{"formula": "(100) Sc3AuO6 surface", "sg": "No. 2", "case": "9.6 Å film", "xc": "HSE", "computed energy gap [eV]": 3.73}
{"formula": "(110) zircon-type ScAsO4 surface", "sg": "No. 141", "case": "9.5 Å film", "xc": "HSE", "computed energy gap [eV]": 5.32}
{"formula": "TmCo2B2C", "sg": "I4/mmm", "xc": "PBEsol+SOC", "computed energy gap [eV]": 0.00}
{"formula": "(110) ScZrRh2 surface", "sg": "No. 225", "case": "9.1 Å film", "xc": "HSE", "computed energy gap [eV]": 0.00}
{"formula": "MgLa2ZrO6", "sg": "P21/c", "case": "(010) surface, 8.6 Å film", "xc": "HSE", "computed energy gap [eV]": 4.67}
{"formula": "CuSe2Cl", "sg": "No. 14", "case": "two-dimensional crystal, 5 layers", "xc": "HISS+SOC", "computed energy gap [eV]": 1.91, "measured": "bulk CuSe2Cl (P21/c): band gap = 1.45 eV"}
{"formula": "TaTi2NbAl4", "sg": "I4/mmm", "xc": "HISS", "computed energy gap [eV]": 0.00}
{"formula": "V5Si", "sg": "Cmmm", "case": "(010) surface, 12.2 Å film", "xc": "optB88-vdW", "computed energy gap [eV]": 0.00}